Hf2Co in Fd-3m, compare: mixture
functional: DFT (LDA)
DFT-LDA atomic volume: 16.87 Å³/atom
LDA formation energy: -0.308 eV per atom

Ta3V4Sn3C5 in R3m, compare: mixture
functional: DFT (LDA)
DFT-LDA atomic volume: 12.69 Å³/atom
LDA formation energy: -0.464 eV per atom
largest atomic magnetic moment in the local density approximation: 0.00 μ_B

AlPtNb in F$\bar{4}$3m, compare: mixture
functional: DFT (LDA)
DFT-LDA atomic volume: 17.79 Å³/atom
LDA formation energy: -0.682 eV per atom

hexagonal close-packed aluminum, compare: elements
functional: DFT (LDA)
DFT-LDA atomic volume: 15.94 Å³/atom
LDA formation energy: 0.032 eV per atom
observed: Al (Fm-3m): volume = 16.60 Å³/atom (diffraction)

AlMn$_3$C in Pm$\bar{3}$m, compare: mixture
functional: DFT (LDA)
DFT-LDA atomic volume: 10.27 Å³/atom
LDA formation energy: -0.168 eV per atom
largest atomic magnetic moment in the local density approximation: 1.01 μ_B

antiperovskite AlLa$_3$C, compare: mixture
functional: DFT (LDA)
DFT-LDA atomic volume: 26.36 Å³/atom
LDA formation energy: -0.130 eV per atom

Fe$_5$Ti$_4$Sb$_4$ in P$\bar{4}$3m, compare: mixture
functional: DFT (LDA)
DFT-LDA atomic volume: 15.13 Å³/atom
LDA formation energy: -0.421 eV per atom
largest atomic magnetic moment in the local density approximation: 0.00 μ_B

Co$_2$ScAs in Fm$\bar{3}$m, compare: mixture
functional: DFT (LDA)
DFT-LDA atomic volume: 12.31 Å³/atom
LDA formation energy: -0.493 eV per atom
largest atomic magnetic moment in the local density approximation: 0.89 μ_B